Simulation summary

We ran rSCAN on scandium aluminum nitride (ScAlN2) [R3m, rhombohedral] (on the lattice of GaAlN2) and found that its computed smallest valence-to-conduction band gap at the same k-point is 3.654 eV. When ZnSiN2 (zinc silicon nitride) [R3m, rhombohedral] (+4.5% biaxial strain in the (11-20) plane, other dimensions held) is calculated with GLLB-SC, the computed smallest valence-to-conduction band gap at the same k-point is 1.274 eV. When ZnTe [F-43m] (at 0.5 GPa) is calculated with GGA-PBE, the computed smallest valence-to-conduction band gap at the same k-point is 1.433 eV. When ZnTe (F-43m) at ambient pressure is measured, the band gap is 2.2 eV (approximate). We ran HSEsol on wurtzite zinc sulfide [P63mc, hexagonal] and found that its computed smallest valence-to-conduction band gap at the same k-point is 3.407 eV. Measurements on it find a band gap of 3.91 eV (2H, 2 K, gap at Gamma). We ran PBEsol+D3(BJ) on potassium lanthanum oxide (KLaO2) [R-3m, rhombohedral] and found that its computed smallest valence-to-conduction band gap at the same k-point is 3.764 eV. We ran HSE on sulvanite copper niobium sulfide and found that its computed smallest valence-to-conduction band gap at the same k-point is 3.192 eV. When BN (boron nitride) [F-43m, cubic] (-3% biaxial strain in the (001) plane) is calculated with HSE06@PBE, the computed smallest valence-to-conduction band gap at the same k-point is 10.60 eV. In experiments on BN (hexagonal (h-BN), P63/mmc), the smallest direct gap is 6.4 eV (film, 300 K, photocurrent spectroscopy). We ran HSE06@PBE on B6O (boron suboxide) [R-3m, rhombohedral] (-3% biaxial strain in the (0001) plane, other dimensions held) and found that its computed smallest valence-to-conduction band gap at the same k-point is 2.996 eV. We ran PBE0@PBE on BaHgO2 [R-3m] (-1.5% biaxial strain in the (0001) plane) and found that its computed smallest valence-to-conduction band gap at the same k-point is 4.934 eV. We ran PBE0 on B1 barium sulfide (at 2 GPa) and found that its computed smallest valence-to-conduction band gap at the same k-point is 3.944 eV. Experiment gives BaS (NaCl type, Fm-3m) at ambient pressure a smallest direct gap of 3.94 eV (single crystal, 2 K, direct gap at X point). When rock-salt lead telluride (+1.5% biaxial strain in the (001) plane) is calculated with GLLB-SC, the computed smallest valence-to-conduction band gap at the same k-point is 1.443 eV. Measurements on unstrained PbTe (rocksalt, Fm-3m) find a smallest direct gap of 0.32 eV (300 K). We ran B3LYP on cubic BaF2 [Fm-3m] (+2.4% uniaxial strain along [001], other dimensions held) and found that its computed smallest valence-to-conduction band gap at the same k-point is 9.054 eV. When unstrained BaF2 (Fm-3m) is measured, the smallest direct gap is 11.0 eV (far-UV reflectance). When wurtzite magnesium selenide is calculated with GGA-PBE, the computed smallest valence-to-conduction band gap at the same k-point is 2.663 eV. When MgSe (zinc blende, F-43m) is measured, the band gap is 4.05 eV (300 K). We ran HSE03 on Mg2Si (magnesium silicide) [Fm-3m, cubic] (-2.4% uniaxial strain along [111]) and found that its computed smallest valence-to-conduction band gap at the same k-point is 2.328 eV. As measured, unstrained Mg2Si (antifluorite, Fm-3m) has a smallest direct gap of 2.27 eV (E0 transition at k = 0, tentative assignment, electroreflectance). We ran GFN1-xTB (tight binding) on B3N2As [I-4m2, tetragonal] (-3% uniaxial strain along [100], other dimensions held) and found that its computed smallest valence-to-conduction band gap at the same k-point is 3.105 eV. We ran r²SCAN on T2-Al2MgC2 and found that its computed smallest valence-to-conduction band gap at the same k-point is 3.350 eV.